{"compound": "Be3Al2Si6O18 beryl", "method": "r²SCANh", "calculated band gap [eV]": 7.1, "expt.": "band gap = 8.9 eV (single crystal, 300 K, estimate from VUV reflection and luminescence excitation spectra)"}
{"compound": "magnetoplumbite-type BaFe12O19", "method": "HSE", "calculated band gap [eV]": 2.7}
{"compound": "ZnTe", "method": "HSE", "calculated band gap [eV]": 2.1, "expt.": "band gap = 2.25 eV (zinc blende)"}
{"compound": "monoclinic KZn4(BO3)3", "space_group": "P2/c", "method": "HSE", "calculated band gap [eV]": 4.7}
{"compound": "Tl2Hg3S4", "space_group": "C2/c", "system": "on the r2SCAN+rVV10 structure", "method": "PBEsol with ACBN0's U's", "calculated band gap [eV]": 1.8, "expt.": "optical gap = 2.05 eV (at an unstated temperature)"}
{"compound": "zero-dimensional perovskite Cs4PbBr6", "space_group": "R-3c", "method": "optB88-vdW", "calculated band gap [eV]": 3.8, "expt.": "optical gap = 3.6 eV (powder, 295 K, diffuse reflectance)"}
{"compound": "rock-salt SnTe", "space_group": "Fm-3m", "method": "HSEsol", "calculated band gap [eV]": 0.1, "expt.": "band gap = 0.3 eV (0 K)"}
{"compound": "orthorhombic Mg2GeSe4", "space_group": "Pnma", "method": "r²SCAN", "calculated band gap [eV]": 1.9, "expt.": "band gap = 2.02 eV (orthorhombic, single crystal)"}
{"compound": "α-CuN3", "method": "MS2", "calculated band gap [eV]": 1.2, "expt.": "band gap = 4.17 eV"}
{"compound": "orthorhombic Na2ZnSn2S6", "space_group": "Fdd2", "system": "r2SCAN+rVV10 optimized structure", "method": "QSGW with the vertex", "calculated band gap [eV]": 3.7, "expt.": "band gap = 2.71 eV (orthorhombic)"}
{"compound": "Bi2MnTe4", "space_group": "R-3m", "method": "PBE0", "calculated band gap [eV]": 1.9, "expt.": "band gap = 0.17 eV (single crystal, 30 K, infrared interband onset)"}
{"compound": "orthorhombic MgB4", "space_group": "Pnma", "method": "vdW-DF2", "calculated band gap [eV]": 0.4}
{"compound": "hausmannite (Mn3O4)", "system": "structure from r2SCAN with a Hubbard U correction", "method": "LC-ωPBE", "calculated band gap [eV]": 8.1}
{"compound": "orthorhombic ZrGeTe4", "space_group": "Cmc2_1", "method": "PBE0", "calculated band gap [eV]": 1.5, "expt.": "band gap = 0.5 eV (photoresponse onset)"}
{"compound": "monoclinic CrP4", "space_group": "C2/c", "method": "r²SCAN+D3", "calculated band gap [eV]": 0.1}
{"compound": "trigonal Ba3Bi2TeO9", "space_group": "P-3c1", "system": "based on the r2SCAN crystal structure", "method": "r²SCANh", "calculated band gap [eV]": 3.2}
{"compound": "rhombohedral RbTbSe2", "space_group": "R-3m", "method": "GGA-PBEsol", "remark": "4f levels left out", "calculated band gap [eV]": 1.7}
{"compound": "cubic Sc2O3", "method": "DFT-LDA", "calculated band gap [eV]": 3.9, "expt.": "band gap = 6.0 eV (approximate)"}
{"compound": "calcite-type FeBO3", "space_group": "R-3c", "method": "vdW-DF3-opt2", "calculated band gap [eV]": 0.7}
{"compound": "B1 LiBr", "method": "HSE", "calculated band gap [eV]": 6.2, "expt.": "band gap = 7.6 eV (rock salt, mostly low-temperature values)"}
{"compound": "orthorhombic SrGa2S4", "space_group": "Fddd", "method": "B3LYP", "calculated band gap [eV]": 4.2, "expt.": "band gap = 4.4 eV (orthorhombic)"}
{"compound": "orthorhombic BaY2ZnO5", "space_group": "Pnma", "method": "revPBE+D3", "calculated band gap [eV]": 3.2}
{"compound": "B2S3-I", "method": "HSE06+D3", "calculated band gap [eV]": 2.8, "expt.": "B2S3 (phase not stated): band gap = 3.7 eV"}
{"compound": "pyrite-type SiAs2", "space_group": "Pa-3", "method": "SCAN", "calculated band gap [eV]": 0.0}